Within r2SCAN+rVV10, BeO (P6_3/mmc) is found to have a formation energy per atom of -2.9 eV/atom. Experiment gives BeO (wurtzite, P63mc) a formation enthalpy of -609.6 kJ/mol (298 K).
Within r2SCAN+D4, NH4HPCl3 (C2/m) is found to have a total magnetic moment per atom of 0.0 μ_B/atom.
Within HSE, Cs2HgPb (I-42m) is found to have a calculated energy gap of 0.0 eV.
Within r²SCAN, Mn5O8 (C2/m) (remark: the magnetic order is undecided) is found to have a maximum magnetic moment on an individual atom of 3.97 μ_B. In the lab, it shows an ordered moment of 2.4 μB (for Mn, 9 K, neutron powder diffraction).
Within GGA-PBE, Gd7Pd3 (P63mc) is found to have a total magnetic moment per atom of 5.3 μ_B/atom.
Within r²SCAN, LiCaIr4B4 (F222) is found to have a V/N of 14 Å³/atom.
Within r2SCAN+D4, TiGeTe2Se (Pnma) is found to have a ρ of 5.49 g/cm^3 and an E_hull (compound itself excluded from the hull) of 21 meV per atom.
Within r2SCAN+U, Mn2GeRuO6 (R-3) is found to have a formation energy per atom of -1.8 eV/atom.
Within GGA-PBE, Mg4O(SO4)3 (I-43m) is found to have a ρ of 2.61 g/cm^3, an E_hull (compound itself excluded from the hull) of 113 meV per atom and a cohesion energy of 4.67 eV/atom.
BaV3S6I2 (P321) was studied in r2SCAN, from the elastic constants, where its polycrystalline longitudinal sound velocity equals 2.98 km/s, its S-wave velocity VS of the polycrystalline aggregate equals 1.66 km/s and its Debye temperature (TD) derived from the elastic tensor equals 92 K.
Within r2SCAN+U, CuCoF6 (C2/m) is found to have a calculated energy gap of 1.5 eV.
Within r²SCAN, Pu2Pt3Si5 (Ibam) is found to have a maximum magnetic moment on an individual atom of 4.89 μ_B, a μ0M of 0.00 T, an absolute value of the spin polarization at EF of 0.0 % and a min(E_non-FM) − EFM of -33 meV per magnetic atom.
Fe12ZnN4 (Im-3) was studied in a learned potential, which relaxed it where DFT didn't, where its volume V from ML-potential-only geometry optimization equals 10.63 Å³/atom, its MLFF formation energy at the MLFF-optimized geometry equals 0.030 eV/atom and its distance to the convex hull for the structure optimised solely with a machine-learnt potential equals 82 meV per atom.
CrBe3 (Pm-3m) was studied in r²SCAN, where its ρ equals 3.77 g/cm^3, its E_hull (compound itself excluded from the hull) equals 134 meV per atom, its cohesion energy equals 3.80 eV/atom and its total DOS at the Fermi energy equals 0.23 per eV per atom.
Nb3C14Te6 (P-6) was studied in r2SCAN+rVV10, where its V/N equals 17 Å³/atom.
Within r²SCAN, NaSrAs (F-43m) is found to have a ρ of 3.31 g/cm^3, an E_hull (compound itself excluded from the hull) of 25 meV per atom and a cohesion energy of 2.96 eV/atom.